First-principles data

MACE-MPA-0 (machine-learned potential) gives PdSe2F (C2221) (+3% uniaxial strain along [100]) (remark: without LO-TO splitting) a highest zone-center phonon frequency of 296 cm-1. HSE12 predicts that CdGaAlSSe3 (P1) (+2% biaxial strain in the (001) plane) (remark: without LO-TO splitting) has a highest zone-center phonon frequency of 416 cm-1. PET-OMAD-S (machine-learned potential) predicts that CdIn2Te4 (cadmium indium telluride) (I4/m) (remark: without LO-TO splitting) has a highest zone-center phonon frequency of 187 cm-1. In the lab, CdIn2Te4 (I-42m) shows a highest zone-centre phonon of 169 cm⁻¹ (infrared reflectivity). r²SCAN predicts that gamma-triphosphorus pentanitride (at 4 GPa) (remark: without LO-TO splitting) has a highest zone-center phonon frequency of 1204 cm-1. SevenNet-0 (machine-learned potential) gives SrCd2N2 (P-3m1) (remark: without LO-TO splitting) a highest zone-center phonon frequency of 369 cm-1. r²SCAN gives MnCo (Pmma) (-0.5% biaxial strain in the (001) plane) (remark: without LO-TO splitting) a highest zone-center phonon frequency of 331 cm-1. HISS+SOC gives Ta4Cr3 (P6/mmm) (remark: without LO-TO splitting) a highest zone-center phonon frequency of 325 cm-1. MACE-MPA-0 (machine-learned potential) gives hexagonal InFeO3 (at 9 GPa) (remark: not the ground state; without LO-TO splitting) a highest zone-center phonon frequency of 584 cm-1. vdW-DF3-opt1 gives C15 LaRh2 (Fd-3m) (remark: without LO-TO splitting) a highest zone-center phonon frequency of 244 cm-1. r²SCAN predicts that La4Se3O4 (Amm2) (-2.4% biaxial strain in the (010) plane, other dimensions held) (remark: without LO-TO splitting) has a highest zone-center phonon frequency of 496 cm-1. GGA-PBEsol gives Ba3Ti2O7 (Fmm2) (at 7.5 GPa) (remark: without LO-TO splitting) a highest zone-center phonon frequency of 649 cm-1. LDA gives CoPt2Cu (Pmmm) (remark: without LO-TO splitting) a highest zone-center phonon frequency of 247 cm-1. rVV10 predicts that Zr2PbGeS6Se2 (Cm) (-0.5% biaxial strain in the (100) plane) (remark: without LO-TO splitting) has a highest zone-center phonon frequency of 492 cm-1. GGA-PBEsol predicts that LaY2O4I (P4/mmm) (remark: without LO-TO splitting) has a highest zone-center phonon frequency of 521 cm-1. GGA-PBEsol gives HgGa4P4Se (R3m) (+1.5% biaxial strain in the (0001) plane, other dimensions held) (remark: without LO-TO splitting) a highest zone-center phonon frequency of 360 cm-1. HSE06+D3(BJ) predicts that SOI2 (P21/m) (remark: without LO-TO splitting) has a highest zone-center phonon frequency of 1216 cm-1. r2SCAN+D3(BJ) gives SrGeP2O8 (C2/m) (remark: without LO-TO splitting) a highest zone-center phonon frequency of 1213 cm-1. r²SCAN predicts that Sc2In2AlN5 (R3m) (at 8 GPa) (remark: without LO-TO splitting) has a highest zone-center phonon frequency of 707 cm-1. r²SCAN gives InTaO4 (indium tantalate) (F-43m) (remark: without LO-TO splitting) a highest zone-center phonon frequency of 1015 cm-1. Experiment gives InTaO4 (P2/c) a highest zone-centre phonon of 829 cm⁻¹ (powder, Raman scattering). PET-OMat-S (machine-learned potential) predicts that ordered ZnSe0.125Te0.875 (P3m1) (remark: without LO-TO splitting) has a highest zone-center phonon frequency of 207 cm-1. GGA-PBEsol gives Mo4Rh3Pt (Fmm2) (remark: without LO-TO splitting) a highest zone-center phonon frequency of 255 cm-1. r²SCAN gives Hg3ZnSeTe3 (R3m) (remark: without LO-TO splitting) a highest zone-center phonon frequency of 179 cm-1. HSE06 gives CsAuC2 (P4/mmm) (remark: without LO-TO splitting) a highest zone-center phonon frequency of 2063 cm-1. Experimentally, it has a highest zone-centre phonon of 1993 cm⁻¹ (powder, Raman). SevenNet-0 (machine-learned potential) gives Sc2RuNi (P4/mmm) (at 5 GPa) (remark: without LO-TO splitting) a highest zone-center phonon frequency of 260 cm-1.